cubic indium mononitride(110), d_slab = 10.6 Å / GGA-PBEsol / electron affinity (EA): 4.86 eV; vs expt.: InN (P63mc): electron affinity 5.8 eV (approximate value)
SnGe2SeTe2 (P3m1), (11-20) surface, 8.5 Å film / rSCAN / electron affinity (EA): 4.12 eV
lithium metaaluminate(001) (P41212), d_slab = 7.8 Å / LAK / electron affinity (EA): 2.32 eV
orthorhombic SrCuO2(001), d_slab = 3.9 Å / GGA-PBEsol / electron affinity (EA): 3.82 eV
SnGeO4 (Cmmm), (010) surface, 13.3 Å film / GGA-PBE / electron affinity (EA): 6.62 eV
Ge1 Si1 Sn1(100) (Imm2), film thickness: 4.1 Å, termination: H / GGA-PBEsol / electron affinity (EA): 3.10 eV
NaSbTe2 (P3m1), (11-20) surface, 10.4 Å film / r²SCAN (remark: doubtful: the cells may differ in a second way, such as a distortion that only some of them made, so their differences needn't come from the stated change) / electron affinity (EA): 4.29 eV
Pb5 S1 Se2 Te2(11-20) (R3m), d_slab = 8.8 Å / PBE0 / electron affinity (EA): 3.18 eV
Ag2 As2 Ce1(11-20) (P-3m1), d_slab = 6.5 Å / GGA-PBE / electron affinity (EA): 4.08 eV
Al1 In1 N4 Y2(11-20) (P3m1), d_slab = 7.2 Å / GGA-PBEsol / electron affinity (EA): 2.60 eV
Cu2O (Pn-3m), (111) surface, 4.9 Å film / PBE+U / electron affinity (EA): 4.39 eV; vs expt.: Cu2O (cuprite, Pn-3m): electron affinity 3.2 eV
chalcopyrite beryllium silicon nitride(110), d_slab = 8.6 Å / HSE / electron affinity (EA): 3.09 eV
scandium(III) nitride, film, in (001) orientation,, film thickness ~9 Å / GGA-PBE / electron affinity (EA): 3.43 eV
Bi1 Li2 Nb1 O6(11-20) (R-3), d_slab = 7.8 Å / BLYP / electron affinity (EA): 5.81 eV
Al1 Cd1 In1 S4 (R3m), 2D sheet, 1 monolayer / PBE+D3(BJ) (remark: doubtful) / electron affinity (EA): 4.11 eV
ordered Ga0.8Al0.2Sb(100) (Imm2), d_slab = 4.4 Å / LDA / electron affinity (EA): 4.02 eV